Calculated properties

## Cd4SnTe5 [R-3m]
MACE-MPA-0 (machine-learned potential) results
formation energy: -0.32 eV/atom

## MgRh2NiC [P4/mmm], -2.4% biaxial strain in the (110) plane, other dimensions held
DFT (PBEsol) results
computed band gap: 0.00 eV

## Pd3Pt4Si [I4/mmm], +3.38% [110]/[001] shear strain
DFT (PBEsol) results
density of states within about 0.2 eV of the Fermi level: 0.985 states/eV per atom
energy relative to the unstrained cell: 4.512 meV/atom
shear stress: 3.004 GPa

## Hg3Mg2Se3Te3Zn [Cm]
DFT-LDA results
computed band gap: 0.00 eV

## tetragonal strontium zirconate [I4/mcm]
DFT (r2SCAN) results
highest zone-centre vibration of the computed cell: 807.7 cm⁻¹

## aluminum monotelluride [R3m], at 2 GPa
r2SCAN+D3(BJ) results
remark: without LO-TO splitting
highest zone-center phonon frequency: 457 cm-1

## wurtzite boron phosphide [P63mc]
r2SCAN0 results
volume: 11.5 Å³/atom
lab value: BP (F-43m): volume = 11.77 Å³/atom (diffraction)

## CaCs2STe [Ima2]
r2SCAN+D3(BJ)-ATM results
remark: doubtful: the cell and its end members may not have kept one structure
energy of mixing from Cs2CaTe2 and Cs2CaS2 in the Ibam structure: 10.24 meV/atom